Simulation summary

rhombohedral Al2 B2 Ba1 O7 (R32, #155), (0001) plane strained biaxially by -1.5%
functional: PBEsol
lowest optical phonon frequency at Γ (imaginary shown as negative): 18.17 1/cm
average ε_∞: 2.542
polarization-averaged long-wavelength refractive index: 1.594
n_e − n_o: -0.072
measured: unstrained Al2 B2 Ba1 O7 (R32): electronic permittivity = 2.46 (in the basal plane, square of the refractive index at the longest measured wavelength)

trigonal Hf1 Se6 Sn1 Zr1 (P3m1, #156)
functional: PBE
DOS within ~0.2 eV of E_F: 0.388 states/eV per atom

orthorhombic Ge1 S2 Sn1 (Pmc2₁, #26), constrained to the PbGeS₂ lattice
functional: rev-vdW-DF2
mean nearest-neighbour (NN) spacing: 2.512 Å
mean bond length between the Sn site and its 8 nearest neighbours: 3.111 Å

AlScCl6 (R3)
functional: PBE+D3(BJ)
remark: doubtful
m_e*: 2.19 m_e

hexagonal Co1 Fe1 (P6̄m2, #187), under +2.25% shear between [0001] and [112̄0]
functional: MEAM (force field)
remark: not the ground state
E_strained − E_unstrained: 1.239 meV/atom
shear component of the stress tensor: 1.542 GPa

cubic F3 Fe1 K1 (Pm3̄m, #221)
functional: PBE
remark: not the ground state
V/N: 14.4 A^3/atom
measured: volume = 13.98 Å³/atom (diffraction)

cubic Co1 Mn1 (Pm3̄m, #221)
functional: RPBE
magnetization M: 2.03 μ_B/atom

orthorhombic Au1 Pd1 Sn8 (C222, #21)
functional: r2SCAN
remark: doubtful: it includes the strain energy of another functional's geometry
enthalpy of formation: -0.06 eV/atom